## monoclinic HfO8Si3 in No. 10, lattice fixed to that of GeSi3O8
DFT (PBE) results
direction-averaged hole mass mh (harmonic mean): 1.579 m_e

## rhombohedral Fe6Ge4Nd2Os in No. 166
DFT (PBE) results
E_form: 0.04 eV/atom

## tetragonal CuO in No. 131, +3% (001) biaxial strain, out-of-plane dimension fixed
vdW-DF-cx results
calculated VBM–CBM gap: 0.00 eV

## B2 NbRu in No. 221
rVV10 results
remark: without LO-TO splitting
highest Γ-point phonon frequency: 136 1/cm

## trigonal O9SnSr3Ti2 in No. 164
DFT-LDA results
calculated density: 5.740 g/cc
mean nearest-neighbor separation: 2.092 Å
a-axis lattice constant: 5.530 Å
lattice parameter c: 6.786 Å
average Sn-site bond length (6 nearest neighbors): 2.013 Å

## monoclinic GaIn in No. 12
revPBE results
atomic volume: 24.2 Å³ per atom

## tetragonal GeHfN8Si4 in No. 82, ε_[001] = +0.5%, uniaxial
DFT (PBE) results
remark: doubtful
direction-averaged hole mass mh (harmonic mean): 2.294 m_e

## Hf2Zr4CB5 in P3m1
PET-OMat-S (machine-learned potential) results
atomic volume: 14.2 Å³ per atom

## Al4Sb3P in P-43m
PET-OMAD-S (machine-learned potential) results
remark: without LO-TO splitting
highest Γ-point phonon frequency: 362 1/cm

## GeSc2Se2Te2 in Imm2
WC results
E_form: -1.02 eV/atom

## ZnPtF6 in R-3, +1% uniaxial strain along [11-20]
vdW-DF-cx results
remark: doubtful
direction-averaged hole mass mh (harmonic mean): 3.281 m_e

## orthorhombic AsIn4N3 in No. 25
r2SCAN meta-GGA results
atomic volume: 18.2 Å³ per atom

## CsMnI3 in P63/mmc
HSE06 hybrid DFT results
calculated minimum direct band gap: 4.013 eV
maximum spin magnetic moment on a single atom: 4.517 Bohr magnetons
observed: ordered moment = 3.7 μB (for Mn, at a low temperature, by neutron scattering)

## rock-salt MgS in No. 225, under biaxial strain of +1.5% in the (001) plane
BLYP+D3 results
energy difference ΔE with respect to the unstrained lattice: 3.917 meV per atom
mean biaxial stress (tension positive): 2.186 GPa

## PtS8Sn2V, 2D sheet
DFT (PBE) results
WF: 5.92 eV

## wurtzite AlAs in P63mc
DFT (PBEsol) results
atomic volume: 23.0 Å³ per atom
observed: AlAs (F-43m): volume = 22.67 Å³/atom (diffraction)

## tetragonal HfO6Pb2Ti in No. 123
DFT (PBE) results
remark: doubtful
conduction-band effective mass: 0.74 m_e

## orthorhombic CoHSe2 in No. 63, at 10 GPa
PET-OMat-S (machine-learned potential) results
atomic volume: 15.1 Å³ per atom

## tetragonal Ni9PdPt2 in No. 123
DFT (PBE) results
net spin moment: 0.60 μB per atom

## trigonal Al5InP6 in No. 157
PET-OMAD-S (machine-learned potential) results
atomic volume: 21.2 Å³ per atom

## alpha-quartz O2Si in No. 154
DFT-LDA results
remark: doubtful
direction-averaged hole mass mh (harmonic mean): 3.056 m_e

## tetragonal Co2Fe3Pd in No. 123
r2SCAN meta-GGA results
electronic DOS in a window of about ±0.2 eV centered on the Fermi energy: 0.435 states/eV per atom
spin polarisation near the Fermi level: -45.32 %
maximum spin magnetic moment on a single atom: 3.184 Bohr magnetons

## orthorhombic HfO4Si in No. 65, under biaxial strain of -2% in the (001) plane
PET-OMAD-S (machine-learned potential) results
min. optical phonon freq. at Γ (imag. as negative): 114.8 1/cm

## Tl4CoO3 in C2/c
PBE+U results
net spin moment: 0.00 μB per atom